Computed values

| compound | symmetry | system | method | average volume per atom [Å^3/atom] | lab value |
|---|---|---|---|---|---|
| CdAl2S4 | R3m | - | DFT-PBE | 20 | CdAl2S4 (I-4): volume 22.82 Å³/atom (diffraction) |
| VLiO$_2$ | P-6m2 | ISPIN = 1 | DFT (r2SCAN) | 8 | - |
| ordered Cs$_{0.5}$Rb$_{0.5}$AuCl$_3$ | I-4m2 | - | r2SCAN+D3 | 29 | - |
| V3CoB4 | Immm | - | DFT-PBE | 10 | - |